Simulation summary

When BaAl4S7 (space group Cmm2) is calculated with r²SCANh, the volume is 22.4 Å³/atom. When BaAl4S7 (Pmn21) is measured, the volume is 22.61 Å³/atom (293 K, diffraction).